Simulation summary

With DFT-LDA, we obtain for NiPd [R3̄m, no. 166] (R3̄m starting geometry) (remark: doubtful: it includes the strain energy of another functional's geometry) an E_f of 0.13 eV atom⁻¹.
Calculations on Ni₂Pt₂IrSi₄ [P3m1, no. 156] with DFT (PBE) yield a D_calc of 9.888 g cm⁻³, a mean NN distance of 2.369 angstrom, a lattice parameter a of 3.975 angstrom, a c lattice constant of 9.966 angstrom and an Ir-site bond length averaged over the 8 nearest neighbours of 2.559 angstrom.
Calculations on SnRh [P6₃/mmc, no. 194] (at the lattice parameters of PtSn) with optB88-vdW yield a N(EF) of 0.504 states/eV per atom and a ⟨vF⟩ of 6.200 10⁵ m/s.
Calculations on Cr₂Ti₃Li₄O₁₂ [P1̄, no. 2] with PBE+U yield a lattice parameter a of 5.055 angstrom, a b of 5.091 angstrom and a c lattice constant of 9.447 angstrom.
Calculations on Ga₃Fe [P4₂/mnm, no. 136] with PET-OMat-S (machine-learned potential) yield a V/N of 16.1 Å3/atom. In the lab, it shows a volume of 16.07 Å³/atom (diffraction).
With PET-OMAD-S (machine-learned potential), we obtain for Ta₅VHf₄Si₆ [P3, no. 143] a V/N of 16.3 Å3/atom.
Calculations on BiSi₂TaO₈ [I4̄m2, no. 119] with r2SCAN meta-GGA yield a harmonic mean of the directional hole effective masses of 0.594 m_e.
Calculations on GaAlB2Sb4 [Pmm2] with PBE+rVV10L yield a calculated electronic band gap of 0.00 eV.
Calculations on a 2D sheet of As₂Te₃ with HSE06@PBE yield a calculated electronic band gap of 1.28 eV.
With MACE-MPA-0 (machine-learned potential), we obtain for Ni₆ZrSi₆ [P6/mmm, no. 191] (remark: without LO-TO splitting) a highest-frequency Γ mode without LO–TO splitting of 441 1/cm.
Calculations on rock-salt ZnO [Fm3̄m, no. 225] with DFT (PBEsol) yield a calculated minimum direct band gap of 2.216 eV. Experiment gives ZnO (wurtzite, P63mc) a band gap of 3.4 eV (300 K).
Calculations on face-centered cubic Ta with DFT (PBEsol) yield a D_calc of 16.49 g cm⁻³, a mean NN distance of 2.954 angstrom, a lattice parameter a of 4.177 angstrom and a Ta-site bond length averaged over the 12 nearest neighbours of 2.954 angstrom. In experiments on Ta (bcc, Im-3m), the density is 16.68 g/cm³.
Calculations on ZrSe₃ [P2₁/m, no. 11] with r²SCAN+rVV10 yield a calculated minimum direct band gap of 0.896 eV.
Calculations on Ti3AlB [Pm-3m] (-1.2% uniaxial strain along [110]) with WC yield a calculated electronic band gap of 0.00 eV.
Calculations on SnHf₃O₈ [I4̄2m, no. 121] with DFT (PBE) yield an E_f of -3.02 eV atom⁻¹.
Calculations on Ge₅Si [P3̄m1, no. 164] with r2SCAN meta-GGA yield a lattice parameter a of 3.963 angstrom, a c lattice constant of 19.64 angstrom, a D_calc of 4.864 g cm⁻³, a mean NN distance of 2.426 angstrom, a shortest Si–X distance (X in the first shell) of 2.412 angstrom and a longest Si–X distance (X = first-shell neighbor) of 2.419 angstrom.
With DFT (PBEsol), we obtain for NbZrCN [P4/mmm, no. 123] (+1% biaxial (001) strain at constant perpendicular cell length) a DOS within ~0.2 eV of EF of 0.368 states/eV per atom, a ⟨vF⟩ of 7.729 10⁵ m/s, a strain energy per atom of 4.880 meV per atom and an average of the two in-plane principal stresses (tension taken as positive) of 6.793 GPa.
With PET-MAD-S 1.6 (machine-learned potential), we obtain for rhombohedral Bi [R-3m] a highest zone-center phonon frequency of the computed cell of 109.0 1/cm.
With DFT-LDA, we obtain for Cd₃MgS₂Se₂ [P3m1, no. 156] a V/N of 25.6 Å3/atom.
With PET-OMat-S (machine-learned potential), we obtain for AuCo₃ [Pm3̄m, no. 221] an E_f of 0.15 eV atom⁻¹.
With r2SCAN meta-GGA, we obtain for SnSi₇ [Amm2, no. 38] (-1% isotropic strain within the (001) plane) a strain energy per atom of 2.215 meV per atom and an average of the two in-plane principal stresses (tension taken as positive) of -1.661 GPa.
Calculations on TaSbO₅ [P1, no. 1] (ordering with P1 symmetry, 67% of pairs unlike) with r2SCAN meta-GGA yield a total energy with respect to the Pm-ordered phase of -13.16 meV per atom.
With PBE+D3(BJ), we obtain for GeSSe [P3m1, no. 156] a D_calc of 4.892 g cm⁻³, a mean NN distance of 2.480 angstrom, a lattice parameter a of 3.506 angstrom, a c lattice constant of 5.855 angstrom and a Ge-site bond length averaged over the 6 nearest neighbours of 2.495 angstrom. In experiments on GeSSe (β), the density is 3.6 g/cm³ (phase obtained by shock compression).
Calculations on ZrHf₇N₈ [P6̄m2, no. 187] with MACE-MPA-0 (machine-learned potential) yield an E_f of -1.77 eV atom⁻¹.